* orthorhombic InGaSeS2 (Cmc21, #36): hybrid DFT (HSE06) calculated minimum direct energy gap 2.53 eV
* Ca2Cd3Se4S (I-4m2): hybrid DFT (HSE06) volume 30.7 A^3/atom
* Sn2P2Se6 (Pc): r2SCAN+rVV10 E_f -0.30 eV/atom
* Y2O2(O2) (P-3m1): r2SCANh volume 13.5 A^3/atom; vs experiment: Y2O2(O2) (P21/c): volume = 17.16 Å³/atom (diffraction)